Compound & Space group & Case & Functional & Remark & Result & measured \\
\hline
In2AlSbAs2 & P3m1 & - & WC & doubtful: it includes the strain energy of another functional's geometry & E$_{form}$ -0.2 eV per atom & - \\
Y$_{4}$Sb$_{2}$Te$_{3}$ & No. 215 & under 4 GPa pressure & PET-OMat-S (machine-learned potential) & - & mean atomic volume 36 Å3/atom & - \\
silver rhodium iron oxide AgRh$_{3}$Fe$_{2}$O$_{8}$ & No. 160 & - & r2SCAN & - & maximum local spin moment 3.980 μB & - \\
Ag5PS4Cl2 & Amm2 & +1% uniaxial strain along [001] & r2SCAN & - & electron effective mass m* 0.26 m₀ & - \\
strontium zirconium ruthenium oxide Sr$_{3}$ZrRuO$_{7}$ & No. 107 & - & PBE & - & mass per unit volume 5.448 g/cm3; mean nearest-neighbour (NN) spacing 2.164 Å; unit-cell parameter a 4.075 Å; unit-cell parameter c 20.82 Å; average distance from the Zr site to its 6 nearest neighbors 2.064 Å & - \\
ordered Li$_{3}$OCl$_{0.5}$Br$_{0.5}$ & No. 123 & ε_[001] = +3.6%, uniaxial & MACE-MPA-0 (machine-learned potential) & - & E$_{strain}$ 3.466 meV/atom; uniaxial stress (+ tensile, − compressive) 2.376 GPa & - \\
nickel silicide NiSi$_{2}$ & No. 225 & under 4.5 GPa pressure & PBE & - & unit-cell parameter a 5.391 Å; mass per unit volume 4.869 g/cm3; mean nearest-neighbour (NN) spacing 2.334 Å; shortest Si–X distance (X in the first shell) 2.334 Å; distance from silicon to the furthest atom in its first coordination sphere 2.334 Å; (V − V$_{0}$)/V$_{0}$ -2.913 % & NiSi2 (C1 (CaF2 type), Fm-3m) at ambient pressure: a = 5.41 Å; NiSi2 (Fm-3m) at ambient pressure: density = 4.86 g/cm³ \\
CsCu2I3 & Cmcm & +2.25% biaxial strain in the (010) plane & r2SCAN & - & electron effective mass m* 0.28 m₀ & - \\
ordered Sn$_{0.125}$Si$_{0.875}$ & No. 160 & - & GFN1-xTB (tight binding) & doubtful: the gap is so narrow that the bands may be crossed or inverted & calculated band-gap energy 0.1 eV & - \\
strontium titanium tin oxide Sr$_{2}$TiSnO$_{6}$ & No. 123 & - & PBEsol & - & mean atomic volume 13 Å3/atom & - \\
2H-SiC & P63mc & -1% uniaxial strain along [0001] & LDA & without LO-TO splitting & highest-frequency Γ mode without LO–TO splitting 863 cm-1 & unstrained SiC (3-layer polytype, F-43m): highest zone-centre phonon = 795 cm⁻¹ (Raman) \\
iron chloride FeCl$_{2}$ & No. 166 & (0001) plane strained biaxially by +0.75% & rev-vdW-DF2 & - & out-of-plane strain ε$_{⊥}$ for the (0001) orientation -0.492 % & - \\
rutile GeO$_{2}$ & - & - & PBEsol & - & mean atomic volume 9 Å3/atom & volume = 9.23 Å³/atom (diffraction) \\
Zr$_{5}$Te$_{2}$Se$_{2}$ & No. 12 & - & MACE-MPA-0 (machine-learned potential) & - & incompressibility 65 GPa & - \\
WMo2AlN4 & Cm & +1.5% biaxial strain in the (001) plane & PBE & - & density of states within about 0.2 eV of the Fermi energy 0.365 states/eV per atom; E$_{strain}$ 3.828 meV/atom; average of the two in-plane principal stresses (tension taken as positive) 3.249 GPa & - \\
mercury zinc telluride Hg$_{2}$ZnTe$_{3}$ & No. 5 & biaxially strained by +2% in the (001) plane, cell otherwise fixed & GLLB-SC & - & electron effective mass m* 0.32 m₀ & - \\
intermetallic TiNbCo$_{4}$ & No. 166 & [1-100]–[0001] shear strain: +2.25% & LDA & - & calculated band-gap energy 0.0 eV & - \\
AsAl2BN4 & Cm & - & PBEsol & - & calculated band-gap energy 0.7 eV & - \\
titanium molybdenum iridium silicide Ti$_{2}$MoIrSi$_{4}$ & No. 6 & biaxially strained by -4.5% in the (001) plane, cell otherwise fixed & PBE & - & calculated band-gap energy 0.0 eV & - \\
hafnium titanium tungsten oxide Hf$_{2}$TiWO$_{8}$ & No. 47 & [100] axis strained by +2.4%, remaining dimensions unchanged & PBEsol & - & net spin moment 0.1 μB/atom & - \\
HfZr3O8 & Cmmm & - & PET-OMat-S (machine-learned potential) & - & mean atomic volume 11 Å3/atom & - \\
6H-ZnS & - & relaxed from P63mc polymorph 2 & PBEsol & - & energy relative to the P63mc (form 1) phase -0.13 meV/atom & - \\
karrooite (MgTi2O5) & Cmcm & +3% biaxial strain in the (001) plane & PET-MAD-S 1.6 (machine-learned potential) & - & mean atomic volume 12 Å3/atom & unstrained MgTi2O5 (Cmcm): volume = 11.37 Å³/atom (diffraction) \\
ordered W$_{0.5}$Mo$_{0.5}$Te$_{2}$ & No. 8 & under 2 GPa pressure & GW (G0W0@PBE) & - & calculated direct band gap 1.167 eV & - \\
zirconium carbide ZrC & No. 225 & keeping the TaC lattice & PET-OMat-S (machine-learned potential) & - & G$_{VRH}$ 234.7 GPa; Young's modulus E in the Hill approximation 585.9 GPa; single-crystal elastic constant C11 834.0 GPa; single-crystal elastic constant C12 164.5 GPa; single-crystal elastic constant C44 184.5 GPa; polycrystalline Poisson's ratio ν (Hill average) 0.248 & unstrained ZrC (B1, Fm-3m): Young's modulus = 400 GPa; unstrained ZrC (Fm-3m): shear modulus = 162 GPa, C11 = 470 GPa (roughly, at room temperature, from phonon dispersion curves), C12 = 100 GPa (roughly, at room temperature, from phonon dispersion curves), C44 = 160 GPa (roughly, at room temperature, from phonon dispersion curves); unstrained ZrC (face-centred cubic, Fm-3m): Poisson's ratio = 0.2 \\
intermetallic FePt$_{4}$Co$_{3}$ & No. 115 & biaxially strained by +1.5% in the (001) plane, cell otherwise fixed & PBEsol & - & density of states within about 0.2 eV of the Fermi energy 1.128 states/eV per atom; spin polarization ratio near the Fermi energy -52.77 %; maximum local spin moment 2.818 μB; E$_{strain}$ 9.542 meV/atom; average of the two in-plane principal stresses (tension taken as positive) 7.600 GPa & - \\
lead tin sulfide PbSn$_{4}$S$_{5}$ & No. 139 & (001) plane strained biaxially by +1.5% & PET-OMAD-S (machine-learned potential) & - & mean atomic volume 25 Å3/atom & - \\
ordered In$_{0.8}$Al$_{0.2}$Sb & No. 160 & - & SevenNet-l3i5 (machine-learned potential) & - & incompressibility 38 GPa & - \\
MoSTe & - & 2D slab & HSE06@PBE & - & calculated band-gap energy 1.5 eV & - \\
rubidium nickel sulfide Rb$_{2}$Ni$_{3}$S$_{4}$ & No. 69 & [010] axis strained by -2.25%, remaining dimensions unchanged & HSE06 & - & calculated direct band gap 2.592 eV & - \\
InGa3Se3S & P3m1 & - & PBE+D3(BJ) & without LO-TO splitting & highest-frequency Γ mode without LO–TO splitting 313 cm-1 & - \\
AlCu & P-6m2 & +2% uniaxial strain along [1-100] & PBEsol & - & mean atomic volume 13 Å3/atom & unstrained AlCu (C2/m): volume = 14.03 Å³/atom (diffraction) \\